Calculated properties

| Formula | Symmetry | Case | Theory | Result | experiment |
|---|---|---|---|---|---|
| zirconium oxide (Zr$_{2}$O) | P$\bar{3}$m1 | - | GGA-PBEsol | total magnetic moment per atom 0.00 μ_B/atom | - |
| Mn-Ni-Be compound MnNiBe$_{2}$ | Fm$\bar{3}$m | double counting: fixed, kelvin: 600 | PBEsol+DMFT at 600 K with a fixed double counting, paramagnetic | E$_{g}$ (DMFT, paramagnetic) 0.0 eV; mass enhancement m*/m from DFT+DMFT 4.6; linear specific-heat coefficient γ (DMFT, per f.u.) 85.7 mJ/(mol K²); largest screened local moment along one axis from paramagnetic DMFT 2.4 μB; maximum root-mean-square z component of the instantaneous local moment in DMFT 2.77 μB | - |
| calcium manganese vanadium oxide (CaMn$_{3}$V$_{4}$O$_{12}$) | C2/m | - | r2SCAN+U | ΔH$_{f}$ -2.48 eV/atom | - |
| lutetium tantalum oxide (Lu$_{3}$TaO$_{7}$) | P$\bar{1}$ | - | r2SCANh | ΔH$_{f}$ -3.69 eV/atom | - |
| monoclinic Al$_2$LuO$_6$Y | P2$_1$/m, #11 | - | r2SCAN meta-GGA | total magnetic moment per atom 0.00 μ_B/atom | - |
| Ce-Ir-Be compound CeIr$_{4}$Be$_{4}$ | P4$_{2}$/nmc | - | r2SCAN meta-GGA | ΔH$_{f}$ -0.65 eV/atom | - |
| Mg2Fe2O5 | Cmcm | - | r2SCAN+U | largest atomic magnetic moment 3.92 μB; magnetisation μ$_{0M}$ 0.00 T; energy of the lowest non-ferromagnetic order relative to the ferromagnetic state -44 meV per magnetic atom | - |
| α-manganese dioxide | - | - | r2SCAN+U | max. AM spin splitting 0.30 eV; mean altermagnetic band splitting 0.056 eV; energy of the lowest non-altermagnetic order relative to the lowest altermagnetic order 8.9 meV per magnetic atom | - |
| cesium tin antimonide (CsSnSb) | P6$_{3}$mc | - | optB86b-vdW | density 5.05 g/cm³; decomposition energy ΔE$_{d}$ (compound minus competing phases) -31 meV atom⁻¹ | - |
| molybdenum dichloride dioxide | Fmm2 | - | GGA-PBE | volume per atom 24.4 Å3/atom | - |
| ilmenite-type zinc metasilicate | - | - | HSE06 hybrid DFT | calculated bandgap 5.96 eV | - |
| potassium silver chloride (KAgCl$_{3}$) | P2$_{1}$/c | - | HSEsol | density 3.30 g/cm³; decomposition energy ΔE$_{d}$ (compound minus competing phases) -11 meV atom⁻¹ | - |
| chromium carbodiimide | C2/m | - | GGA-PBE | ΔH$_{f}$ -0.04 eV/atom | - |
| As1 La1 O1 Ru1 | P4/nmm | - | r2SCAN meta-GGA | volume per atom 18.2 Å3/atom | - |
| Se1 Si1 Ta1 | P4/nmm | - | r2SCAN meta-GGA | total magnetic moment per atom 0.00 μ_B/atom | - |
| lithium cyanide | Pnma | - | r2SCAN meta-GGA | volume per atom 17.4 Å3/atom | volume = 17.69 Å³/atom (diffraction) |